Calculated properties

Formula & Symmetry & Case & Theory & Result & lab value \\
\hline
hexagonal RbNiCl3 & P63/mmc, no. 194 & - & GGA-PBEsol & lowest optical phonon at the zone centre (negative if imaginary) 42.26 cm⁻¹ & - \\
cubic perovskite PbGeO3 & - & - & vdW-DF2 & bulk modulus 113 GPa & bulk modulus 196 GPa (powder, Birch-Murnaghan fit to diamond-anvil-cell P-V data) \\
HgZnS2 & P3m1 & - & Stillinger-Weber (force field) & elastic constant C44 22.92 GPa; Poisson's ratio (Hill average) 0.354; longitudinal speed of sound in a polycrystal 4.498 km/s; transverse speed of sound in a polycrystal 2.139 km/s; elastic Debye temperature 254.4 K & - \\
tetragonal GaAlP2 & P-4m2, no. 115 & 4.5 GPa & r2SCAN meta-GGA & volume 19.5 Å³/atom & - \\
rhombohedral MgZnNBr & R3m, no. 160 & 1 GPa & r2SCAN+D3(BJ) & mean electron effective mass 0.19 m_e & - \\
monoclinic Zr4Ni2In5 & P2/m, no. 10 & - & GGA-PBE & lattice constant a 7.520 Å; lattice constant b 3.339 Å; lattice constant c 9.061 Å; β of the conventional cell 94.50 ° & - \\
rhombohedral Ca4GaSb & R-3m, no. 166 & - & PET-MAD-S 1.6 (machine-learned potential) & lowest optical phonon at the zone centre (negative if imaginary) 73.49 cm⁻¹ & - \\
B2 NiTi & - & - & DFT-LDA & volume 12.7 Å³/atom & NiTi (P21/m): volume 13.64 Å³/atom (diffraction) \\